Calculated properties

compound	space group	system	functional	remark	calculated smallest direct gap [eV]	expt.
BaHfSe3	Cmcm	(010) surface, 10.7 Å film	WC	-	0.516	-
trigonal La2SnI2	No. 164	nanosheet, 1 layer	rVV10	-	0.370	-
trigonal Sn2PtSe6	No. 162	-	HSE06	-	1.720	-
CdAlAsSe	R3m	(11-20) surface, 4.1 Å film	HSE06	-	3.087	-
GaAlAsSb	Pmc21	(010) surface, 7.2 Å film	HSE06	-	1.069	-
tetragonal MgCu2GeSe4	No. 121	(100) surface, 14.3 Å film	HSE06	-	1.452	-
orthorhombic Zn2CdO3	No. 36	-	PBEsol+D3	-	0.360	-
tetragonal CdZn4O5	No. 82	(100) surface, 7.3 Å film	HSE06	-	2.293	-
orthorhombic Cd4HgSeTe4	No. 44	(100) surface, 4.5 Å film	HSE06	-	2.548	-
orthorhombic SrPtH4	No. 71	(001) surface, 14.0 Å film	HSEsol	-	2.803	-
monoclinic SnGeSeTe	No. 6	-	HSE06@PBE	-	1.037	-
tetragonal In4AlP4Sb	No. 119	(100) surface, 8.4 Å film	PBEsol	-	0.719	-
CdZnSSe	Pm	-	HSE06	-	2.024	Cd0.5Zn0.5S0.5Se0.5 (wurtzite, P63mc): band gap = 2.43 eV (film, 300 K, optical transmission)
La2AgP2O	C2/m	(110) surface, 12.1 Å film	HSE06	-	1.175	-
MgZnS2	I-42d	(110) surface, 9.8 Å film	PBEsol	-	2.841	-
h-boron nitride	No. 194	nanosheet, 5 layers	r²SCAN+rVV10	-	5.322	BN (hexagonal (layered), P63/mmc): smallest direct gap = 6.42 eV (film, 300 K, photocurrent excitation spectroscopy)
rutile (titania)	-	(001) surface, 7.4 Å film	LDA	-	1.525	bulk TiO2 (rutile, P42/mnm): smallest direct gap = 3.2 eV
orthorhombic WMoSSe3	No. 26	nanosheet, 2 layers	HSE12+SOC	-	1.776	-
Ag2AuGaF6	C2/m	(010) surface, 8.5 Å film	HSE06	-	3.303	-
rhombohedral SrCaNI	No. 166	(11-20) surface, 5.8 Å film	HSE06	-	1.214	-
monoclinic K2MgGeS4	No. 5	(100) surface, 3.5 Å film	HISS+SOC	-	3.667	-
trigonal SnHgS2	No. 164	-	TM	doubtful: the gap is so narrow that the bands may be crossed or inverted	0.609	-
tetragonal Ag2HgGeTe4	No. 121	(100) surface, 12.7 Å film	HSE06	-	1.252	-
tetragonal Li2SnF6 (lithium hexafluorostannate)	No. 136	(001) surface, 18.4 Å film	r2SCAN	-	6.207	-